Computed values

1. rosiaite-type strontium metaantimonate: G0W0@r2SCAN calculated QP gap at the G0W0 level 5.73 eV [lab value: band gap = 5.0 eV (powder, optical)]
2. rock-salt lead polonide: G0W0@r2SCAN calculated QP gap at the G0W0 level 0.73 eV
3. cubic KBaBiWO₆ in F4̄3m: G0W0@r2SCAN calculated QP gap at the G0W0 level 3.31 eV
4. monoclinic InSbS in C2/m: G0W0@r2SCAN calculated QP gap at the G0W0 level 1.49 eV
5. tetragonal Al₂CS in I4̄2d: G0W0@r2SCAN calculated QP gap at the G0W0 level 2.96 eV
6. monoclinic Ba₂(O₂)F₂ in C2/m: G0W0@r2SCAN calculated QP gap at the G0W0 level 6.24 eV
7. orthorhombic BeGeN₂ in Pna2₁, atoms: as cut: G0W0@r2SCAN calculated QP gap at the G0W0 level 5.56 eV [lab value: BeGeN2 (Pmc21): band gap = 4.9 eV (powder, diffuse reflectance)]
8. HP-bismuth oxide: G0W0@r2SCAN calculated QP gap at the G0W0 level 2.75 eV [lab value: Bi2O3 (α, monoclinic, P21/c): band gap = 2.8 eV]